formula & symmetry & functional & volume [Å³/atom] & lab value \\
\hline
trigonal Ti$_{3}$NbP$_{5}$ & P3m1, No. 156 & r²SCAN+rVV10 & 15.6 & - \\
tetragonal SrYCuFeO$_{5}$ & P4/nmm, No. 129 & r²SCAN+U & 12.3 & - \\
orthorhombic rubidium metaphosphate (RbPO$_{3}$) & Cmcm, No. 63 & r2SCAN & 18.7 & RbPO3 (P21/c): volume = 16.50 Å³/atom (diffraction) \\
orthorhombic Mg$_{2}$BeSi$_{3}$N$_{6}$ & Pna2$_{1}$, No. 33 & r2SCAN & 9.8 & - \\
triclinic RuIrTaSe$_{6}$ & P1, No. 1 & r²SCAN+rVV10 & 21.6 & - \\
tetragonal FeAlGe$_{2}$ & P4$_{2}$/mnm, No. 136 & r2SCAN & 16.3 & - \\
monoclinic Li$_{2}$MgCdHfO$_{5}$ & C2, No. 5 & r2SCAN & 10.6 & - \\
orthorhombic BaCuFeO$_{3}$ & Pna2$_{1}$, No. 33 & r²SCAN+U & 18.2 & - \\
Li2PtCu & F-43m & r2SCAN & 13.0 & - \\
L12 Mn$_{3}$Ir & Pm-3m, No. 221 & r2SCAN & 13.9 & - \\
monoclinic Ru$_{2}$P$_{2}$S & P2$_{1}$, No. 4 & r²SCAN+rVV10 & 14.4 & - \\
tetragonal Sr$_{2}$Mg$_{10}$Cd$_{2}$Sn$_{7}$ & I4mm, No. 107 & r2SCAN & 27.1 & - \\
monoclinic BiTiO$_{3}$ & Cc, No. 9 & r²SCAN+U+rVV10 & 13.5 & - \\
orthorhombic Sr$_{3}$SnO$_{4}$ & Pbcm, No. 57 & r2SCAN & 17.3 & - \\
monoclinic Ti$_{2}$MoAs$_{5}$ & C2/m, No. 12 & r²SCAN+rVV10 & 17.2 & - \\
monoclinic MnTi$_{2}$Ta$_{17}$Nb$_{4}$S$_{16}$ & Pm, No. 6 & LDA & 17.1 & - \\
CuMgOF2 & P2/m & r2SCAN & 10.6 & - \\
cubic Mn$_{3}$Ni & Pm-3m, No. 221 & OFR2 & 10.9 & - \\
orthorhombic Cr$_{2}$Sn$_{2}$S$_{5}$ & Pnma, No. 62 & r²SCAN+rVV10 & 21.1 & - \\
Mg2SnMoSe6 & P21/m & r²SCAN+rVV10 & 22.6 & - \\
monoclinic ScMg$_{3}$TiSb$_{4}$ & C2, No. 5 & r²SCAN+rVV10 & 26.2 & - \\
rhombohedral SrAl$_{2}$Sb$_{2}$O$_{7}$ & R32, No. 155 & r2SCAN & 16.1 & - \\
tetragonal YSe$_{2}$F & P4/nbm, No. 125 & r²SCAN+rVV10 & 22.2 & - \\
orthorhombic SrSc$_{2}$SiO$_{6}$ & Pnma, No. 62 & r2SCAN & 13.4 & - \\